PdAgSb4 (P4/mmm, no. 123)
functional: DFT (LDA)
D(E) averaged from about 0.2 eV below to about 0.2 eV above EF: 0.390 states/eV per atom

SnGe5 (P21/m, no. 11), (001) in-plane biaxial strain of +1.5%
functional: DFT-r2SCAN
D(E) averaged from about 0.4 eV below to about 0.4 eV above EF: 0.054 states/eV per atom
strain energy per atom: 4.325 meV atom⁻¹
direction-averaged in-plane stress σip (positive for tension): 2.042 GPa

Sr3MoO6 (P21/c, no. 14)
functional: DFT-r2SCAN
calculated band gap: 2.68 eV

Zr3CN2 (P-6m2)
functional: LAK
D(E) averaged from about 0.4 eV below to about 0.4 eV above EF: 0.248 states/eV per atom

ordered Fe2Si1.5Ge1.5 (C222, no. 21), uniaxially strained by -1.5% along [001]
functional: DFT-HSE06
calculated lowest direct bandgap: 0.714 eV

In4Al3Sb7 (R3m, no. 160), (0001) biaxial strain, ε∥ = +3%, ε⊥ = 0
functional: DFT-PBEsol
calculated band gap: 0.00 eV

TiTa3B4 (Pmm2, no. 25), uniaxially strained by +1.2% along [001]
functional: DFT-r2SCAN
a-axis length: 3.120 Å
b: 3.263 Å
cell parameter along the c axis: 8.767 Å
density: 11.80 g/cm3
average nearest-neighbor distance: 2.123 Å
shortest Ta–neighbor distance in the first coordination shell: 2.386 Å

PdCu2Al3 (P4/mmm, no. 123), (001) in-plane biaxial strain of -0.8%
functional: HSE12
calculated band gap: 0.00 eV

WGaCl6 (F-43m, no. 216)
functional: DFT-PBEsol
D(E) averaged from about 0.2 eV below to about 0.2 eV above EF: 0.851 states/eV per atom

bismuthinite (Bi2S3) (Pnma), -3% uniaxial strain along [001]
functional: M06
calculated lowest direct bandgap: 2.740 eV
measured: Bi2S3 (Pnma): smallest direct gap 1.7 eV (electrodeposited film)

rocksalt NpSe
functional: PBEsol+SOC
D(E) averaged from about 0.2 eV below to about 0.2 eV above EF: 2.937 states/eV per atom
highest spin magnetic moment among all atomic sites: 3.205 μB
maximum on-site orbital magnetic moment (absolute value): 3.038 μB
measured: ordered moment 1.3 μB (for Np)

Mg2Pt2ZnIn (P-4m2, no. 115), 4 GPa
functional: DFT-r2SCAN
atomic volume: 19.0 Å3/atom

AgGaSe2 (Ama2, no. 40)
functional: MACE-MPA-0 (machine-learned potential)
total-energy difference E − E(ordered I-42d): 59.98 meV atom⁻¹

C28H32CdO9 (C2, no. 5), 1.5 GPa
functional: r²SCAN+D3(BJ)
a-axis length: 29.14 Å
b: 5.430 Å
cell parameter along the c axis: 7.470 Å
density: 1.761 g/cm3
average nearest-neighbor distance: 1.145 Å
shortest Cd–neighbor distance in the first coordination shell: 2.227 Å
measured: C28H32CdO9 (C2): a = 28.998, b = 5.76, c = 8.162 Å (295 K, X-ray diffraction, on the paper's own axes)

A15 Fe (Pm-3n, no. 223)
functional: DFT-r2SCAN
atomic volume: 12.0 Å3/atom
measured: Fe (Im-3m): volume 11.70 Å³/atom (8 K, diffraction)

MgLa2SiSe6 (R-3)
functional: DFT-HSE06
calculated lowest direct bandgap: 1.253 eV